How well do first-principles methods describe C7H8N2O2 (P-1)?

Volume
- calculated, vdW-DF2: 9.718 Å³/atom
- calculated, rVV10: 9.079 Å³/atom
- calculated, LDA: 8.524 Å³/atom
- calculated, HSE06+D3(BJ): 9.601 Å³/atom
- calculated, r2SCAN+D3(BJ): 9.235 Å³/atom
- calculated, r2SCAN+rVV10: 9.08 Å³/atom
- experiment: 10.10 Å³/atom (223 K, diffraction)